Within DFT-PBEsol, a freestanding sheet of Ga₂Se₂Te (remark: doubtful) is found to have a work function of 5.39 eV.

Ca₃MnO₄ (C2/m) (under biaxial strain of -0.5% in the (010) plane) was studied in LDA+U, where its volume equals 12.3 Å³/atom.

As measured, unstrained Te (P3121) has a band gap of 0.33 eV (298 K). tellurium-I (ε = -4.5% along [1-100], all other strain components zero) was studied in DFT (LDA), where its calculated band gap equals 0.00 eV.

Within DFT-PBEsol, RuRhAl₂ (Pm) is found to have a volume of 13.1 Å³/atom.

KLaTi₂O₆ (Amm2) was studied in MACE-MPA-0 (machine-learned potential), where its formation energy equals -3.20 eV/atom.

Within DFT (LDA), AlBNAs (P3m1) (remark: without LO-TO splitting) is found to have a highest zone-center phonon of 1134 cm-1.

ordered W₀.₁₂₅Mo₀.₈₇₅N (Cm) (at 9 GPa) was studied in revPBE, where its density of states within about 0.4 eV of the Fermi level equals 0.401 states/eV per atom.

Within r2SCAN+SOC, W₂NbCrN₄ (P3m1) (under biaxial strain of -1% in the (0001) plane) is found to have a density of states within about 0.4 eV of the Fermi level of 0.450 states/eV per atom.

Ba₄Ti₂PtO₁₀ (Cmce) was studied in DFT-PBE (remark: doubtful), where its hole mass (harmonic mean over directions) equals 2.288 m_e.

Within rev-vdW-DF2, VReS2Se2 (P-6m2) is found to have a calculated band gap of 0.00 eV.

HfSSe (P3m1) was studied in PBE+D3(BJ), where its elastic constant C33 equals 44.50 GPa and its elastic constant C44 equals 13.01 GPa.

Within GW (G0W0@PBE), NaSi₂N₃ (Cmc2₁) is found to have a calculated smallest direct gap of 6.136 eV.

Within DFT-PBEsol, Fe₆GaSn (P-6m2) (spin-polarized, FM) is found to have a formation energy of -0.05 eV/atom.

Within revPBE, RhCo3 (Cmmm) (-0.8% biaxial strain in the (010) plane) is found to have a density of states within about 0.2 eV of the Fermi level of 1.280 states/eV per atom, a spin polarisation near the Fermi level of -60.42 % and a largest spin moment on one atom of 1.839 μB.

ordered Ge₀.₆₂₅Si₀.₃₇₅ (Cm) was studied in DFT-r2SCAN, where its shortest distance from Si to its first shell of neighbours equals 2.375 Å and its longest distance from Si to its first shell of neighbours equals 2.409 Å.

Within WC, BaSr₂Hf₃O₉ (Cmmm) is found to have a formation energy of -3.65 eV/atom.

Within SCAN, Rb2AuInBr6 (Fm-3m) (remark: doubtful: it includes the strain energy of another functional's geometry) is found to have a formation energy of -1.27 eV/atom.

Within PBE+D3(BJ), a sheet of Sn3GeSSe7 (+1% biaxial strain in its plane) (remark: doubtful) is found to have an ionization potential of 6.17 eV.

Within PET-OMAD-S (machine-learned potential), AsCuS₂ (P3m1) is found to have an elastic constant C44 of 23.11 GPa, a Poisson's ratio (Hill average) of 0.362, a longitudinal speed of sound in a polycrystal of 5.151 km/s, a transverse speed of sound in a polycrystal of 2.393 km/s and an elastic Debye temperature of 308.1 K.

Within PBEsol+D3(BJ), Mg2SnSiO6 (R3) is found to have a lowest optical phonon at the zone centre (negative if imaginary) of 199.4 cm⁻¹.

Within PET-MAD-S 1.6 (machine-learned potential), ZnGeN2 (R3m) (on the lattice of ZnSiN2) is found to have a bulk modulus of 253 GPa.

Within DFT-PBE, ordered Sn₀.₅Ge₀.₅O₂ (I4₁/a) is found to have a calculated band gap of 1.29 eV.

Within SevenNet-0 (machine-learned potential), Ni₂Cu₅ (R-3m) (under biaxial strain of +1.2% in the (0001) plane) is found to have an energy relative to the unstrained cell of 2.254 meV/atom and a mean in-plane stress, positive in tension of 2.574 GPa.

As measured, unstrained GeO2 (P42/mnm) has a C33 of 599.4 GPa (single crystal, ultrasonics) and a C44 of 161.5 GPa (single crystal, ultrasonics). As measured, unstrained GeO2 (rutile, P42/mnm) has a longitudinal speed of sound of 8.56 km/s (298 K) and a transverse speed of sound of 4.902 km/s (293 K, Hill average of single-crystal elastic constants, ultrasonic pulse). As measured, unstrained GeO2 (tetragonal, P42/mnm) has a Poisson's ratio of 0.26 and a Debye temperature of 870 K. tetragonal germanium dioxide (at the lattice parameters of VO₂) was studied in DFT-r2SCAN, where its elastic constant C33 equals 589.6 GPa, its elastic constant C44 equals 136.4 GPa, its Poisson's ratio (Hill average) equals 0.209, its longitudinal speed of sound in a polycrystal equals 7.761 km/s, its transverse speed of sound in a polycrystal equals 4.706 km/s and its elastic Debye temperature equals 725.4 K.